formula	symmetry	case	functional	remark	result	lab value
Rb3K2AgSb2	R-3m	-	GGA-PBEsol	-	formation energy -0.39 eV atom⁻¹	-
LuFrSe₂(112̄0) surface	R3̄m	8.2 Å film	HSE	-	theoretical smallest direct gap 2.716 eV	-
ZnMn₂V	P4/mmm	neutral vanadium-on-Zn antisite, 32-atom cell, from the pure elements	SOGGA	doubtful: it includes the strain energy of another functional's geometry	formation enthalpy -0.03 eV	-
Ta₂Hf₂C₃(0 0 1) surface	C2/m	15.9 Å film	HSE	-	theoretical Eg 0.00 eV	-
SnPd₂Ca(101̄0) surface	P6₃/mmc	11.8 Å film	SCAN+rVV10	-	electronic DOS in a window of about ±0.2 eV centered on the Fermi energy 0.536 states/eV per atom	-
Ga₂La₅(1 1 0) surface	Ibam	14.0 Å film	HSE	doubtful: it includes the strain energy of another functional's geometry	E_surf 0.80 J/m²	-
Bi₄ZnMgSr₂	I4̄m2	-	GGA-PBEsol	-	elastic constant C44 22.36 GPa; Poisson's ratio (Hill) 0.227; longitudinal wave velocity of the polycrystalline aggregate 2.983 km s⁻¹; polycrystalline transverse sound velocity 1.773 km s⁻¹; Debye characteristic temperature from elastic data 189.0 K	-
Zn₈Se₄Te₃S	R3m	-	GGA-PBEsol	-	atomic volume 24.1 Å^3/atom	-
PdPt₁₄Mn	P4/mmm	neutral vacancy on the Pt sublattice (V_{Pt}) (site 3 of 5), 32-atom cell	PBEsol+DMFT	-	highest long-lived on-site d-electron moment in the paramagnetic (PM) phase 3.961 Bohr magnetons; largest equal-time local magnetic moment of any d shell 4.060 Bohr magnetons	-
RbMg3CdP3	Pmm2	-	GGA-PBEsol	doubtful	harmonic average of the effective mass of holes over crystal directions 0.862 m_0	-
Pd₃Pt₄Fe₂	C2/m	-	EAM (force field)	-	atomic volume 13.9 Å^3/atom	-
ScTeSe₄	C2/m	-	rVV10	without LO-TO splitting	highest optical phonon frequency at Γ 246 cm^-1	-
W₃Ta₂C₅	P6̄m2	Nb dopant on a Ta site (Nb_{Ta}), 25% Nb	LDA (VWN)	-	electronic DOS in a window of about ±0.4 eV centered on the Fermi energy 0.424 states/eV per atom	-
VTi₃(0 1 0) surface	Cmcm	8.4 Å film	MEAM (force field)	-	E_surf 2.44 J/m²	-
Ag₄Ac₄O₄SeS₃	I4mm	-	MACE-MPA-0 (machine-learned potential)	-	elastic constant C44 26.28 GPa; maximum zone-centre phonon frequency ω_max of the modelled cell 474.4 cm^-1; Poisson's ratio (Hill) 0.299; longitudinal wave velocity of the polycrystalline aggregate 3.837 km s⁻¹; polycrystalline transverse sound velocity 2.054 km s⁻¹; Debye characteristic temperature from elastic data 249.3 K	-
GaRuSr₂	R3m	Al dopant on a Ga site (Al_{Ga}), 25% Al	HSE	-	electronic DOS in a window of about ±0.4 eV centered on the Fermi energy 0.561 states/eV per atom	-
Mo₃Nb₂Si₁₀	Fmmm	-	TM	-	electronic DOS in a window of about ±0.4 eV centered on the Fermi energy 0.242 states/eV per atom	-
Ga2PSb	I-42d	(110) surface, 4.1 Å film	HSE	-	avg. NN distance rNN 2.380 angstrom; vertical distance between the film's topmost and bottommost nuclei 2.999 angstrom; minimum atomic pair distance r_min 2.297 angstrom	-
InNa₅O₄(0 1 0) surface	Pmmn	11.4 Å film	r2SCAN+rVV10	-	theoretical smallest direct gap 1.789 eV	-
Rh₂ZrSc	Fm3̄m	-	r²SCAN	-	electronic DOS in a window of about ±0.2 eV centered on the Fermi energy 0.751 states/eV per atom; mean carrier speed at the Fermi energy 4.418 10⁵ m/s	-
wurtzite-derived Zn₂PN₃	-	Pt dopant on a Zn site (Pt_{Zn}), 1 in 12	DD-r2SCANH+SOC	-	theoretical widest band gap in the vicinity of the Fermi level 2.431 eV; theoretical energy gap between occupied and unoccupied states 2.431 eV	undoped Zn2PN3 (Cmc21): band gap 3.8 eV (powder, 295 K, diffuse reflectance)
Bi2Al4O9	Pbam	Ge substituting for Bi, 1 in 4	HLE16	-	total spin magnetic moment of the cell 0.999 Bohr magnetons; highest spin magnetic moment among all atomic sites 0.453 Bohr magnetons	-
IrFe₇	I4/mmm	-	MS0	-	electronic DOS in a window of about ±0.4 eV centered on the Fermi energy 0.842 states/eV per atom; spin polarization near the Fermi level 6.96 %; highest spin magnetic moment among all atomic sites 2.674 Bohr magnetons	-
HgSb₂	P3̄m1	Bi dopant on a Sb site (Bi_{Sb}), 16.7% Bi	r2SCAN+SOC	-	electronic DOS in a window of about ±0.4 eV centered on the Fermi energy 0.344 states/eV per atom	-